Calculated properties

Q: What does r2SCAN give for BN₅Sc₄ (space group C2)?
A: The calculated band gap is 0.58 eV.

Q: What does an optimally tuned hybrid give for sillimanite (Al₂O₅Si) (space group Pnma)?
A: The calculated band gap is 9.09 eV.
Experiment gives it a band gap of 9.1 eV (single crystal, XPS valence edge plus core-level electron energy loss onset).

Task: estimate the HSE06 result for NaLi2TlCd4Co2S8 (space group P-3m1).
Answer: calculated band gap 2.29 eV

Task: estimate the r2SCAN result for Lu5B9O21 (space group P2/c).
Answer: calculated band gap 5.38 eV

Q: What does HSE06 give for BaBeC₂O₆ (space group C2)?
A: The calculated band gap is 7.08 eV.

Task: estimate the r2SCAN result for zirconium rhenium boride (ZrRe₂B₃) (space group Cmcm).
Answer: calculated band gap 0.00 eV

Q: What does r2SCAN give for the Y-Pt-Al compound YPt₅Al₂ (space group I4/mmm)?
A: The calculated band gap is 0.00 eV.

Q: What does r2SCAN give for manganese scandium oxide (MnScO₃) (space group Cm)?
A: The calculated band gap is 1.89 eV.

Q: What does r²SCAN+rVV10 give for tin telluride (Sn₅Te₄) (space group P4̄3m)?
A: The calculated band gap is 0.00 eV.

Task: estimate the HSE06 result for Y2ZrSnO6 (space group C2).
Answer: calculated band gap 2.99 eV

Task: estimate the HSE06 result for AgAsLi₂S₄ (space group I4̄).
Answer: calculated band gap 2.67 eV

Q: What does HSE06 give for ClK₂₃O₃₆Zr₁₂ (space group P1)?
A: The calculated band gap is 4.11 eV.

Task: estimate the r²SCAN+U result for FeLiO₇P₂ (space group C2).
Answer: calculated band gap 2.90 eV
Experiment gives FeLiO7P2 (P21) an optical gap of 2.58 eV (single crystal, absorption edge in optical transmission).

Q: What does HSE06 give for cadmium cobalt sulfide (CdCo₂S₃) (space group Cc)?
A: The calculated band gap is 2.79 eV.

Task: estimate the r²SCAN+U result for KV4O8(PO4)·4H2O (space group P2/c).
Answer: calculated band gap 1.60 eV

Task: estimate the HSE06 result for potassium cobalt oxide (K₂CoO₃) (space group P2₁/m).
Answer: calculated band gap 3.10 eV

Q: What does r²SCAN+rVV10 give for chromium niobium nitride (Cr₂NbN₂) (space group P3̄) (NM calculation)?
A: The calculated band gap is 0.00 eV.

Q: What does r²SCAN+U+rVV10 give for VSeF2 (space group P-1)?
A: The calculated band gap is 0.00 eV.

Q: What does HSE06 give for nickel indium oxide (NiInO₃) (space group R3)?
A: The calculated band gap is 2.00 eV.

Task: estimate the HSEsol result for Ba₂Sb₂Te₅ (space group P2₁2₁2₁).
Answer: calculated band gap 1.24 eV

Q: What does r²SCANh give for Li2NiO2 (space group Immm)?
A: The calculated band gap is 2.75 eV.

Task: estimate the r²SCAN+U result for barium nickel palladium oxide (Ba₂NiPdO₅) (space group C2/c).
Answer: calculated band gap 1.24 eV

Q: What does B3LYP give for rhodium tungsten oxide (Rh₂WO₆) (space group P4₂/mnm)?
A: The calculated band gap is 1.57 eV.

Task: estimate the r²SCAN+U+rVV10 result for zinc cobalt fluoride (Zn₂CoF₆) (space group Pbcn).
Answer: calculated band gap 3.33 eV

Task: estimate the r2SCAN result for GaO₄Sb (space group I4₁md) (NM calculation).
Answer: calculated band gap 1.73 eV

Q: What does HSE06 give for lanthanum osmium oxide (LaOsO₄) (space group Cmc2₁)?
A: The calculated band gap is 2.15 eV.

Task: estimate the r²SCAN+rVV10 result for AgBi2GaO5 (space group Pc).
Answer: calculated band gap 2.29 eV

Q: What does HSE06 give for BaMgSbBr (space group P4/nmm)?
A: The calculated band gap is 1.45 eV.

Q: What does r²SCAN+rVV10 give for copper oxide (Cu₂O) (space group Fd3̄m)?
A: The calculated band gap is 1.25 eV.
In experiments on Cu2O (phase not stated), the band gap is 2.17 eV (yellow series, forbidden transition).

Q: What does r²SCAN+U give for Ca2TiF6 (space group P-3m1)?
A: The calculated band gap is 2.59 eV.

Task: estimate the HSE06 result for CuFe₂HK₂S₄ (space group Aem2).
Answer: calculated band gap 2.50 eV

Q: What does HSE06+D3 give for rhodium molybdenum telluride (RhMo₂Te₄) (space group P1)?
A: The calculated band gap is 0.28 eV.